DFT results

| Crystal | Symmetry | System | Functional | Remark | Heat of formation [eV/atom] | lab value |
|---|---|---|---|---|---|---|
| TaPt2 | I4/mmm | - | r2SCAN+SOC | doubtful: it includes the strain energy of another functional's geometry | -0.79 | - |
| TiTaFeCo | F-43m | - | r2SCAN | - | -0.23 | - |
| GeBi2S4 | R-3m | - | rVV10 | - | -0.46 | - |
| Au2CuAg5 | I4/mmm | - | r2SCAN | - | -0.02 | - |
| Ti2TaSi2 | P4/mbm | - | r2SCAN | - | -0.79 | - |
| Hf2ZrCrN4 | Pmmm | - | r2SCAN | - | -1.61 | - |
| MoReSe4 | Cm | 2D sheet, 1-layer | MACE-MPA-0 (machine-learned potential) | doubtful: it includes the strain energy of another functional's geometry | -0.45 | - |
| ordered Hf0.8Ti0.2Zn | P4/mmm | - | PBEsol | - | -0.21 | - |
| BaAgF6 | C2/m | - | LDA | doubtful | -2.34 | - |
| CsI2Br | Pnma | - | r2SCAN+SOC | doubtful: it includes the strain energy of another functional's geometry | -1.22 | - |
| BaAs3 | C2/m | - | PET-OMat-S (machine-learned potential) | - | -0.60 | - |
| Rb2LiCdF6 | Fm-3m | - | MS0 | - | -2.37 | - |
| ZrRu | Cmcm | - | RPA@r2SCAN | - | -0.52 | ZrRu (Pm-3m): formation enthalpy = -137 kJ/mol (calorimetry) |
| Ir5CoAl4 | P4/mmm | - | PBEsol | - | -0.69 | - |
| Pt8Cu | I4/mmm | - | PET-OMat-S (machine-learned potential) | - | -0.05 | - |
| Ba8S7O | P-3m1 | - | r2SCAN | - | -2.36 | - |